Experimentally, CaMg2Bi2 (P-3m1) has a = 4.724 Å (trigonal CaAl2Si2-type, 300 K, powder XRD). Within PBE, CaMg2Bi2 in P-3m1 is found to have a lattice constant a of 4.792 Å and a lattice constant c of 7.721 Å.

Measurements on MoO3 (Pnma) find a = 3.958, b = 13.864, c = 3.698 Å (orthorhombic layered alpha, powder XRD, on the paper's own axes). orthorhombic MoO₃ was studied in PBEsol, where its lattice constant a equals 15.550 Å, its lattice constant b equals 3.679 Å and its lattice constant c equals 3.869 Å.